Calculated properties

compound & symmetry & system & functional & calculated band gap [eV] & lab value \\
\hline
orthorhombic In1 N4 Sc2 Y1 & Pmm2 & +2.4% biaxial strain parallel to (001) & HSEsol & 1.72 & - \\
cubic Br3 Li6 N1 & Fm-3m & - & GW (G0W0 from PBE) & 3.61 & - \\
HfZr3O8 & P-4m2 & - & HSE06@PBE & 6.17 & - \\
Rb2AgInCl6 double perovskite & - & at the lattice parameters of Cs2AgInCl6 & HSE06@PBE & 2.26 & - \\
PdMnSbBi & P3m1 & -1.5% biaxial strain in the (0001) plane & PBEsol & 0.00 & - \\
trigonal C6 Si5 Sn1 & P3m1 & - & PBE0@PBE & 2.29 & - \\
K2TaNbO6 & P4mm & -2% biaxial strain in the (001) plane & PBE & 1.67 & unstrained KTa0.5Nb0.5O3 (alloy): band gap 3.6 eV \\
tetragonal Cu1 Nd1 O2 & I41/amd & - & PBE & 0.00 & Cu1 Nd1 O2 (R-3m): optical gap 3.14 eV (powder) \\
ScCo4Si & P-6m2 & +2.4% biaxial strain in the (0001) plane, other dimensions held & PBEsol & 0.00 & - \\
matlockite-type BaFI & P4/nmm & -0.8% [100] uniaxial strain & PBE+D3 & 3.85 & - \\
orthorhombic Hf1 O4 Zr1 & Cmmm & -1.6% [001] uniaxial strain & GW (G0W0 from PBE) & 5.22 & - \\
tetragonal Cu2 Ge2 La1 & I4/mmm & - & PBE & 0.00 & - \\
h-BN & P63/mmc & - & GW (G0W0 from PBE) & 5.09 & band gap 6.0 eV (hexagonal (α-BN), approximate) \\
orthorhombic Ge1 Se2 & Fdd2 & +2.25% biaxial strain parallel to (001) & PBE & 1.50 & unstrained Ge1 Se2 (amorphous): optical gap 2.2 eV (optical absorption) \\
trigonal C8 Nb1 Si7 & P3m1 & - & WC & 0.00 & - \\
GaAlSb2 & C2/m & -1% biaxial strain in the (001) plane & SCAN & 0.00 & - \\